In6S7 (hexaindium heptasulfide) [P2_1/m, monoclinic] | revTPSS | cell parameter a: 9.107 Å | unit-cell parameter b: 3.894 Å | unit cell dimension c: 17.202 Å | unit-cell angle β: 101.69 degrees [measured: a = 9.088 Å (on the paper's own axes)]
BaHgSe2 [Pmc2_1, orthorhombic] | rVV10 | average volume per atom: 32 Å³ per atom [measured: volume = 30.76 Å³/atom (153 K, diffraction)]
hausmannite (manganese(II,III) oxide) | r²SCANh | G (polycrystalline average): 51.5 GPa | Young's modulus of a randomly oriented polycrystal: 139 GPa | ν (polycrystalline): 0.344 | C11: 285 GPa | C12: 88.8 GPa | C13: 110 GPa
CrB-type NbB [Cmcm] | r²SCAN+rVV10 | speed of sound for longitudinal waves: 8.61 km s⁻¹ | transverse acoustic velocity: 5.31 km s⁻¹ | Debye temperature θ_D: 774 K [measured: Debye temperature = 566 K (0 K)]
AlB2-type zirconium diboride [P6/mmm, hexagonal] | BEEF-vdW | cell parameter a: 3.171 Å | unit cell dimension c: 3.544 Å [measured: a = 3.172 Å (C32)]
YbCl2 (ytterbium(II) chloride) [Pbca, orthorhombic] | vdW-DF3-opt2 | cell parameter a: 6.610 Å | unit-cell parameter b: 12.868 Å | unit cell dimension c: 6.882 Å [measured: a = 6.7, b = 13.18, c = 6.96 Å (diffraction, on the paper's own axes)]
CeCu2Si2 [I4/mmm, tetragonal] | PBE+D3 | C33: 211 GPa | C44: 102 GPa | C66: 76.8 GPa
GdVO4 (gadolinium vanadate) [I4_1/amd, tetragonal] | rVV10 | spin moment of gadolinium: 6.82 Bohr magnetons
BaFe2Se3 [Pnma] | optB86b-vdW | cell parameter a: 11.577 Å | unit-cell parameter b: 5.354 Å | unit cell dimension c: 9.044 Å [measured: a = 11.932, b = 5.437, c = 9.165 Å (300 K, neutron powder diffraction, on the paper's own axes)]
Dy2O3 [Ia-3] | BLYP | cell parameter a: 10.778 Å [measured: a = 10.667 Å (cubic C-type (bixbyite))]
Ba6BiB3S12 [P2_1/c, monoclinic] | DFT (PBE) | average volume per atom: 26 Å³ per atom [measured: volume = 25.68 Å³/atom (293 K, diffraction)]
SrHfO3 (strontium hafnate) [Pnma, orthorhombic] | HSEsol | cell parameter a: 5.757 Å | unit-cell parameter b: 8.098 Å | unit cell dimension c: 5.718 Å [measured: a = 4.069 Å (perovskite, pseudocubic cell, on the paper's own axes)]